With PBE, we obtain for GaAlO3 (Cm) (at 10 GPa) a maximum first-shell bond length around gallium of 2.031 angstrom and a relative volume variation of -5.266 %.
With PBE+D3(BJ), we obtain for trigonal PtPb2 (P-3m1, trigonal) a bulk modulus B_0 of 51 GPa.
With PBE, we obtain for monoclinic K2Na2H4SeS3 (Cm, monoclinic) (applied [100]–[010] shear of +2.25%) a calculated band-gap energy of 2.77 eV.
With HSEsol, we obtain for trigonal Ge2SbGaS5 (P3m1, trigonal) a calculated direct band gap of 0.818 eV.
With PBE, we obtain for a free-standing 2D crystal of Nb2MoS5Se (remark: doubtful) an electron affinity χ of 5.77 eV.
Calculations on orthorhombic FeCoB (Fmmm, orthorhombic) with PET-OMat-S (machine-learned potential) yield a volume of 8.8 Å³ per atom.
With PBEsol, we obtain for monoclinic Ge2COS (Cc, monoclinic) ((001) plane strained biaxially by -1.5%) a calculated band-gap energy of 1.64 eV.
With PBE+D4+U, we obtain for orthorhombic CuAlF4 (Cmmm, orthorhombic) a calculated direct band gap of 1.673 eV.
With PBE+U, we obtain for CdCrBO4 (Ccc2) a unit-cell edge length a of 8.386 angstrom, a b of 15.73 angstrom and a c-axis lattice parameter of 5.762 angstrom.
Calculations on CoFe (P-6m2) (-1.5% biaxial strain in the (0001) plane) with PBE yield a lowest optical phonon frequency at Γ (imaginary shown as negative) of 58.11 1/cm.
Calculations on Al6P5As (P-4m2) (at 4 GPa) with r2SCAN+D3(BJ) yield a volume of 19.9 Å³ per atom.
Calculations on rhombohedral MnS (R-3m, rhombohedral) (uniaxial strain ε = +0.8% along [0001]) with MACE-MPA-0 (machine-learned potential) yield a volume of 16.8 Å³ per atom. As measured, unstrained MnS (F-43m) has a volume of 21.95 Å³/atom (diffraction).